## β-Si3N4 (P63/m), Al substituting for Si, 16.7% Al
DFT (PBEsol) results
computed largest spacing between adjacent energy levels near the Fermi level: 4.033 eV
computed energy gap between occupied and unoccupied states: 0.000 eV
measured: undoped Si3N4 (amorphous): band gap = 5.0 eV (stoichiometric)

## AlPb2NbO6 (Pmm2), N substituting for O (site 4 of 5), 16.7% N
DFT (PBE) results
computed largest spacing between adjacent energy levels near the Fermi level: 0.303 eV
computed energy gap between occupied and unoccupied states: 0.000 eV

## silicon(IV) oxide (No. 1), germanium-on-silicon substitution (site 4 of 4), 1 of 8 replaced
DFT (PBEsol) results
computed largest spacing between adjacent energy levels near the Fermi level: 5.120 eV
computed energy gap between occupied and unoccupied states: 5.120 eV
measured: undoped SiO2 (amorphous): band gap = 8.9 eV (approximate)

## Ga3InSe2S2 (No. 156)
r2SCAN+D3(BJ) results
computed largest spacing between adjacent energy levels near the Fermi level: 1.519 eV
computed energy gap between occupied and unoccupied states: 1.519 eV

## In3Al5P8 (Cm), Ga substituting for Al (site 4 of 5), 1 in 10
HSE06@PBE results
computed largest spacing between adjacent energy levels near the Fermi level: 2.170 eV
computed energy gap between occupied and unoccupied states: 2.170 eV

## ordered Sc0.8Al0.2N (No. 12), neutral nitrogen vacancy (next to 2 Al and 4 Sc), supercell of 30 atoms
r2SCAN meta-GGA results
computed largest spacing between adjacent energy levels near the Fermi level: 0.622 eV
computed energy gap between occupied and unoccupied states: 0.000 eV

## ordered Mg0.8Zn0.2O (No. 12)
PBE+D3 results
computed largest spacing between adjacent energy levels near the Fermi level: 3.580 eV
computed energy gap between occupied and unoccupied states: 3.580 eV

## tungsten sulfide selenide (No. 164)
r2SCAN+rVV10 results
computed largest spacing between adjacent energy levels near the Fermi level: 0.843 eV
computed energy gap between occupied and unoccupied states: 0.843 eV
measured: WSeS (P3m1): optical gap = 1.84 eV (film, 1 layer, photoluminescence band centre)